{"compound": "Ag3TeO3F3", "space_group": "R3", "method": "PBEsol", "volume [Å³ per atom]": 14.2}
{"compound": "Na3TaSe4", "space_group": "I-42m", "method": "MACE-MPA-0 (machine-learned potential)", "volume [Å³ per atom]": 32.7}
{"compound": "Sr2CuO2Cl2", "space_group": "I4/mmm", "method": "PBEsol", "volume [Å³ per atom]": 17.2, "experimental value": "volume = 17.63 Å³/atom (diffraction)"}
{"compound": "CaFe2Si2", "space_group": "I4/mmm", "method": "HSE06", "remark": "doubtful", "volume [Å³ per atom]": 15.6}